compound & space group & case & experimental value & theory & bulk elastic modulus [GPa] \\
\hline
ScRuGa & Imma, orthorhombic & - & - & GGA-PBEsol & 151 \\
CdHgSe2 & P-4m2, tetragonal & superlattice period 1 + 1 & - & CHGNet 0.3.0 (machine-learned potential) & 42 \\
W6SnPb & Pm-3 & 1 + 1 superlattice & - & PET-OMAD-S (machine-learned potential) & 243 \\
CuAl2Ru2 & P2/c, monoclinic & superlattice period 2 + 2 & - & PET-OMAD-S (machine-learned potential) & 180 \\
DyH3 & P63/mmc & - & DyH3 (P-3c1): bulk modulus 82 GPa (compression in silicone oil) & MACE-MPA-0 (machine-learned potential) & 96 \\
CaPbCu4O6 & P21/m & 2 + 2 superlattice & - & SevenNet-l3i5 (machine-learned potential) & 58 \\
AgCdInS3 & Cm, monoclinic & - & - & PET-OMat-S (machine-learned potential) & 51 \\